Calculated properties

formula & space group & case & experiment & functional & remark & result \\
\hline
CaNi5N4 & Pmm2 & - & - & r2SCAN & - & maximum local magnetic moment 0.85 μ_B; magnetic polarization J 0.10 T; absolute DOS spin polarization at EF 29 %; min(E_non-FM) − EFM -10 meV per magnetic atom \\
FePd2 & Fddd & - & - & r2SCAN & - & magnetic moment per atom 1.30 μ_B/atom \\
ZrTiMn3Si & P63mc & (10-13) face & - & r2SCAN & - & E_surf 2.04 J/m^2 \\
Y5B2 & Cmmm & - & - & r2SCAN & - & volume per atom 24.6 Å³/atom \\
PaNiAg4 & C2 & - & - & r2SCAN & the magnetic order is undecided & magnetic moment per atom 0.01 μ_B/atom \\
TiCu3P2 & P-3m1 & - & - & r²SCAN+rVV10 & - & ΔHf -0.31 eV/atom \\
HfSnMoTe6 & P1 & - & - & r²SCAN+rVV10 & - & volume per atom 29.4 Å³/atom \\
BNO4 & Pbcm & (140) face & - & r²SCAN+rVV10 & - & E_surf 0.15 J/m^2 \\
ScGe3 & Cmmm & - & - & r2SCAN & - & magnetic moment per atom 0.00 μ_B/atom \\
V3CrB6 & Amm2 & - & - & r2SCAN & - & volume per atom 8.1 Å³/atom \\
Mn3IrBe & P4mm & - & - & r2SCAN & - & magnetic moment per atom 0.00 μ_B/atom \\
PrVO4 & I41/amd & - & - & HSE06 & - & E (HSE06) 113 GPa; shear modulus (HSE06) 42 GPa; bulk modulus (K) 121 GPa \\
FeGe4As & P3m1 & - & - & r2SCAN & - & maximum local magnetic moment 3.31 μ_B; magnetic polarization J 0.00 T; absolute DOS spin polarization at EF 0.00 %; min(E_non-FM) − EFM -184 meV per magnetic atom \\
CoSn2O2F3 & C2/m & - & - & r²SCAN+U+rVV10 & the magnetic order is undecided & magnetic moment per atom 0.00 μ_B/atom \\
ZnInPTe & Pmn21 & light: sun, lifetime: 1, gap: HSE06, bands: semilocal & - & AMSET (on r²SCAN's bands) & - & electron drift mobility in the PV cell 1134.8 cm²/Vs; hole mobility in the cell 129.3 cm²/Vs \\
CdCl2-type NiCl2 & R-3m & - & volume = 20.31 Å³/atom (diffraction) & r²SCAN+U+rVV10 & - & volume per atom 19.9 Å³/atom \\
Zr6SnSi2 & Immm & - & - & r2SCAN & - & magnetic moment per atom 0.00 μ_B/atom \\
Ca3Sb & P42/n & - & - & r2SCAN & - & ρ_calc 2.94 g/cm3; decomposition energy (negative if stable) 47 meV per atom; atomisation energy per atom 2.95 eV/atom; electronic density of states at the Fermi level N(EF) 0.36 per eV per atom \\
HfMnNiZn2Ge4 & P4/nmm & - & - & r2SCAN & - & ΔHf -0.16 eV/atom \\
BaMoS3 & P21/m & - & - & r2SCAN & - & volume per atom 26.1 Å³/atom \\
CaMo3P & P-6m2 & - & - & r2SCAN & - & volume per atom 18.6 Å³/atom \\
Ag2Fe2ZrO5 & P-1 & - & - & PET-OMat, harmonic, on a structure that the potential relaxed and DFT didn't & - & frequency of the softest zone-centre optic mode with a machine-learning interatomic potential (negative when imaginary) 8 cm-1; MLIP highest zone-center phonon frequency without the non-analytical correction 755 cm-1; minimum phonon frequency over cell-doubling q-points with a machine-learned interatomic potential (negative values denote imaginary frequencies) 5 cm-1; most negative phonon frequency (MLIP, 0 if no imaginary modes) 0 cm-1; highest phonon frequency from a machine-learned interatomic potential 755 cm-1; mean phonon frequency ⟨ω⟩ (MLIP) 291 cm-1 \\
MnMo2O4 & Fd-3m & - & - & a test of r²SCAN+U's magnetic order (no splitting calculated) & not an altermagnet & mean altermagnetic spin-splitting energy calculated with the HSE06 hybrid functional 0.000 eV \\
LaMn2N2 & P-3m1 & (01-11) face & - & r2SCAN & - & E_surf 1.01 J/m^2 \\